DFT results

r2SCAN gives monoclinic Sr4Ta2S9 (P2/c) a volume of 25.0 Å³/atom.

r2SCAN+D4 gives SbS (P-3m1) a volume of 26.0 Å³/atom.

r2SCAN gives triclinic Lu27In7ZrN35H (P1) a volume of 13.0 Å³/atom.

r2SCAN predicts that hexagonal La2Y3Si3C (P63/mcm) has a volume of 24.1 Å³/atom.

r2SCAN gives orthorhombic PtCu2 (Pmmm) a volume of 12.8 Å³/atom.

HSE06 predicts that V2O5 (Ama2) has a volume of 18.1 Å³/atom. When V2O5 (Pmmn) is measured, the volume is 12.80 Å³/atom (292 K, diffraction).

PBEsol predicts that Ta4PtC4 (I4/m) has a volume of 12.2 Å³/atom.

r2SCAN gives InNb2MoO6 (Amm2) a volume of 15.2 Å³/atom.